Computed values

PBE+D3 run on rocksalt sodium chloride, (110) surface, 10.0 Å thick finished: electron affinity = 1.99 eV [observed: NaCl (Fm-3m): electron affinity = 0.5 eV (single crystal, from Ag vacuum threshold minus Ag contact barrier, internal photoemission threshold)]
PBEsol run on strontium platinum silver arsenide (Sr2PtAgAs2) (P-6m2) finished: bulk modulus = 69 GPa
WC run on strontium titanium tin oxide (Sr2TiSnO6) (I4/m), (100) surface, 8.5 Å thick finished: ionization potential = 5.95 eV
PBE run on In3P2Sb (Imm2), (100) surface, 8.7 Å film finished: ionization potential = 4.98 eV
PBE run on TaPtS2Se2 (P-3m1), neutral S-site vacancy (V_S), relative to the pure elements, supercell of 24 atoms (remark: doubtful: it includes the strain energy of another functional's geometry) finished: defect formation energy = 1.78 eV
r2SCAN+D3(BJ) run on Mg2Ag intermetallic (I4/mmm), (001) surface, 5.0 Å thick (remark: doubtful: the k-mesh, or the interpolation on it, may be too coarse) finished: density of states within about 0.2 eV of the Fermi level = 0.421 states/eV per atom
PBE run on Li3As (Pm-3m), (111) surface, 6.8 Å film finished: density of states within about 0.2 eV of the Fermi level = 0.392 states/eV per atom
PBE run on hafnium iridium silicide (HfIrSi2) (Pmn21), (100) surface, 8.1 Å thick finished: work function = 4.48 eV
PBE run on ordered Mg0.25Zn0.75O (R3m), (11-20) surface, 6.4 Å thick finished: electron affinity = 3.99 eV
PBEsol run on lanthanum scandium tantalum oxide (LaScTa2O8) (Cm) finished: computed band gap = 3.41 eV
SevenNet-0 (machine-learned potential) run on Mn2Fe3 intermetallic (C2/m) finished: bulk modulus = 277 GPa [observed: Mn2Fe3 (alloy, Fm-3m): bulk modulus = 123 GPa (293 K, ultrasonic pulse-echo overlap)]
r2SCAN+D3(BJ) run on GaS (P-6m2), sheet, 4 layers finished: mean electron mass = 0.48 electron masses
revPBE+D3(BJ) run on Mg2HgZn2Te5 (R3m), (11-20) surface, 9.0 Å film finished: electron affinity = 3.72 eV
PBEsol run on yttrium iron nickel silicide (YFeNiSi2) (I-4m2) finished: density of states within about 0.2 eV of the Fermi level = 0.608 states/eV per atom, shear modulus (Hill average) = 96.82 GPa, Young's modulus (Hill average) = 240.4 GPa, elastic constant C11 = 258.1 GPa, elastic constant C12 = 100.7 GPa, elastic constant C13 = 106.2 GPa
PBEsol run on cobalt nickel titanium oxide (CoNiTi2O6) (R3) (remark: not the ground state) finished: energy of formation = -2.12 eV per atom
PET-OMat-S (machine-learned potential) run on CuAu-ordered In0.5Ga0.5Sb (P-4m2) finished: elastic Debye temperature = 205.0 K
PBE run on dicalcium nitride, film with its surfaces parallel to the (11-20) planes, ~9 Å thick finished: density of states within about 0.2 eV of the Fermi level = 0.342 states/eV per atom
PET-OMAD-S (machine-learned potential) run on Nb2CP (P63/mmc), Br substituting for P, 1 in 8 finished: substitution energy = 2.01 eV
HSE06@PBE run on GaAlB2N4 (Amm2), neutral N vacancy (next to 2 Al and 2 B), 32-atom cell finished: computed widest gap near the Fermi level = 1.986 eV, computed gap between filled and empty levels = 1.198 eV, net spin moment of the cell = 1 μB, largest spin moment on one atom = 0.062 μB
LDA run on chalcopyrite AgGaS2 (I-42d), (110) surface, 4.0 Å film finished: computed band gap = 2.42 eV [observed: bulk AgGaS2 (I-42d): band gap = 2.7 eV (300 K, thermal gap)]
PBEsol run on lanthanum iron aluminum oxide (La2FeAlO6) (R-3), neutral Fe-site vacancy (V_Fe), 40-atom host supercell finished: mean outward shift of the defect site's first shell of neighbours = 0.117 Å, largest shift of a host atom = 0.253 Å
PBE run on Ti2NiSn intermetallic (Ama2), (100) surface, 4.6 Å thick finished: mean distance to the nearest neighbour = 2.505 Å, distance between the film's outermost nuclei = 3.032 Å, shortest distance between two atoms = 2.344 Å
SevenNet-l3i5 (machine-learned potential) run on aluminum sulfide (R-3c), neutral S-on-Al antisite (S_Al), 30-atom host supercell, S-rich regime finished: defect formation energy = 2.13 eV
PBEsol run on niobium pentoxide (Pmmn), (010) surface, 19.3 Å thick (remark: doubtful: it includes the strain energy of another functional's geometry) finished: surface energy = 0.79 J/m²
PET-OMat-S+D3(BJ) (machine-learned potential) run on MoSeTe (Pnma), two-dimensional structure, number of layers: 1 finished: cleavage energy = 0.54 J/m²
PBEsol run on PdAsSe (P213), (110) surface, 12.9 Å thick finished: density of states within about 0.2 eV of the Fermi level = 0.402 states/eV per atom
PBE0 run on ordered Hf0.5Ti0.5O2 (Pmc21) finished: computed widest gap near the Fermi level = 5.123 eV, computed gap between filled and empty levels = 5.123 eV [observed: Hf0.5Ti0.5O2 (orthorhombic, Pbcn): optical gap = 3.42 eV (film, annealed, indirect allowed transition, XPS Hf:Ti 0.38:0.62, optical absorption)]
PBE run on PtNiGeSi (P21) finished: energy of formation = -0.31 eV per atom
PBE0@PBE run on hexagonal germanium dioxide finished: computed widest gap near the Fermi level = 5.819 eV, computed gap between filled and empty levels = 5.819 eV [observed: band gap = 6.6 eV (hexagonal, quartz type)]
PBE run on titanium iridium silicide (TiIrSi2) (P21/m), (010) surface, 8.0 Å thick finished: work function = 4.77 eV
r2SCAN run on diplatinum silicide (P-62m), (10-10) surface, 16.9 Å thick finished: density of states within about 0.2 eV of the Fermi level = 0.217 states/eV per atom
PBEsol run on platinum nickel iridium silicide (Pt6NiIrSi8) (Cm) finished: energy of formation = -0.74 eV per atom